Ta2NbRu (Fm-3m), neutral Nb vacancy, 32-atom cell
functional: DFT (PBEsol)
average DOS within approximately ±0.4 eV of the Fermi level: 0.658 states/eV per atom

SrVSbO6 (Cm, No. 8)
functional: vdW-DF2
m_h* (harmonic average over directions): 3.447 mₑ

mitrofanovite Pt3Te4 (R-3m), Lu substituting for Pt (next to 6 Te), 1 in 21
functional: r2SCAN meta-GGA
a-axis length: 4.008 Å
unit cell dimension c: 38.10 Å
average bond length at the dopant site (6 nearest neighbors): 2.953 Å
change in average atomic volume: 3.259 %

Mg4SeO3 (Pm-3m)
functional: HSE06 hybrid DFT
calculated VBM–CBM gap: 4.7 eV

Fr2KCl3 (francium potassium chloride) (P-3m1, No. 164)
functional: SG4
V/N: 40 Å^3/atom

Sc4N2Se3 (C2/m, No. 12)
functional: HSE06 hybrid DFT
V/N: 19 Å^3/atom

Ca-Mg-Zn-Al compound Ca2MgZn4Al3 (C222, No. 21), Si_Al defect (5-fold site), substituted fraction x = 1/9
functional: PET-OMat-S (machine-learned potential)
substitutional energy: -0.3 eV

Zr7C2N5 (P-1), neutral N vacancy (site 1 of 3), 28-atom cell
functional: r2SCAN meta-GGA
average DOS within approximately ±0.4 eV of the Fermi level: 0.286 states/eV per atom

Hf-V-Fe compound Hf2V3Fe (P63/mmc, No. 194)
functional: r2SCAN meta-GGA
formation energy: -0.1 eV/atom

ordered Cu2ZnSi0.5Ge0.5S4 (C2, No. 5)
functional: PET-OMAD-S (machine-learned potential)
Hill-averaged shear modulus G_H: 34.92 GPa
isotropic Young's modulus in the Voigt–Reuss–Hill (VRH) scheme: 92.10 GPa
Γ-point frequency of the computational cell's topmost phonon branch: 477.8 cm-1
mixing energy relative to Cu2ZnGeS4 and Cu2ZnSiS4 in the I-4 structure: 1.286 meV per atom
Poisson's ratio (Voigt–Reuss–Hill average): 0.319
polycrystalline longitudinal sound velocity: 5.517 km s⁻¹

Zr2N2O (I4/mmm, No. 139), (100)-oriented surface, 8.0 Å thick film
functional: HSE06 hybrid DFT
ionization potential (IP): 5.4 eV

Ta4InC3 (tantalum indium carbide) (P63/mmc, No. 194), Pb_In defect, with 25% lead
functional: r2SCAN-L
average DOS within approximately ±0.4 eV of the Fermi level: 0.308 states/eV per atom

Fe-Co compound Fe4Co (P-3m1, No. 164)
functional: PBEsol+DMFT
calculated VBM–CBM gap: 0.0 eV

ordered Ga0.4Al0.6P0.2As0.8 (R3m, No. 160)
functional: HSE06 hybrid DFT
calculated largest E_g near the Fermi energy: 2.010 eV
calculated HOMO-LUMO gap: 2.010 eV

Ir-In compound IrIn2 (I4/mcm, No. 140), (101)-oriented surface, 8.5 Å thick film
functional: HSE03+SOC
E_vac − E_F: 4.5 eV

tetragonal TlS (I4/mcm), Ge substituting for Tl (4-fold site), 1 in 16
functional: optB88-vdW
remark: doubtful: it includes the strain energy of another functional's geometry
substitutional energy: -0.5 eV

Sn2SiSe3S (Cm, No. 8)
functional: r2SCAN meta-GGA
calculated VBM–CBM gap: 0.8 eV

MnGe2 (I4/mcm), (101) surface, 13.2 Å film
functional: r2SCAN meta-GGA
calculated VBM–CBM gap: 0.0 eV

ordered PtS0.75Se1.25 (Pm, No. 6), 2D slab, 1 monolayer
functional: r2SCAN-L
remark: doubtful
electron affinity χ: 4.3 eV

AuGa (Pnma), (110) surface, 9.3 Å film
functional: SG4
remark: doubtful
average DOS within approximately ±0.2 eV of the Fermi level: 0.289 states/eV per atom

Sr2CuGe2 (strontium copper germanide) (C2/m, No. 12), (010)-oriented surface, 8.7 Å thick film
functional: vdW-DF3-opt2
E_vac − E_F: 3.1 eV

montebrasite (LiHAlPO5)
functional: r2SCAN meta-GGA
a-axis length: 5.032 Å
lattice parameter b: 5.191 Å
unit cell dimension c: 7.037 Å
experiment: a = 5.18, b = 7.15, c = 5.04 Å (triclinic montebrasite, structure determination from earlier work, on the paper's own axes)

Ir-Co compound Ir2Co, (110)-oriented film, film thickness ~9 Å, {100}-oriented with respect to the parent cubic axes, Fe in place of the outermost Co
functional: HSE06 hybrid DFT
calculated VBM–CBM gap: 0.0 eV

Fr2MoOCl5 (I4mm, No. 107), neutral Cl_i defect, 36-atom cell, chemical potentials of the pure elements
functional: r2SCAN+rVV10
E_form: 1.2 eV

CsK2At3 (P-3m1), (10-10) surface, 13.5 Å film
functional: PET-MAD-S 1.6+D3(BJ) (machine-learned potential)
surface energy σ: 0.3 J m⁻²

Y3Pd2Mg (P4/mmm)
functional: optPBE-vdW
average DOS within approximately ±0.4 eV of the Fermi level: 0.778 states/eV per atom

MnCo2CSn (P4/mmm, No. 123), Pd_Co defect, substituted fraction x = 1/12
functional: HSE06 hybrid DFT
remark: doubtful: the cells may be in different spin or electronic states, so their differences needn't come from the stated change
average DOS within approximately ±0.4 eV of the Fermi level: 0.245 states/eV per atom
spin polarisation in the vicinity of the Fermi level: -24.27 %
net magnetic moment of the simulation cell (spin only): 28.98 Bohr magnetons
highest spin moment of any atom: 2.989 Bohr magnetons

ordered Mg0.8Zn0.2Rh (P4/mmm, No. 123), (110)-oriented surface, 8.7 Å thick film
functional: HSE06 hybrid DFT
calculated VBM–CBM gap: 0.0 eV

r-BN (R3m), O substituting for N, 1 in 32
functional: optB88-vdW
remark: doubtful: the moment doesn't fit the electron count, so bands are partly filled on this k-mesh
net magnetic moment of the simulation cell (spin only): 0.667 Bohr magnetons
highest spin moment of any atom: 0.039 Bohr magnetons

Pt-In compound Pt2In3 (P-3m1, No. 164), Pb_In defect (6-fold site), substituted fraction x = 1/18
functional: DFT (PBEsol)
average DOS within approximately ±0.4 eV of the Fermi level: 0.277 states/eV per atom

ordered Cd0.8Hg0.2Se0.2Te0.8 (P1, No. 1)
functional: HSE06 hybrid DFT
calculated largest E_g near the Fermi energy: 1.031 eV
calculated HOMO-LUMO gap: 1.031 eV

Ba2CuO3 (barium copper oxide) (Immm, No. 71), Br_O defect (next to 2 Cu), substituted fraction x = 1/15
functional: DFT-LDA
average DOS within approximately ±0.4 eV of the Fermi level: 0.116 states/eV per atom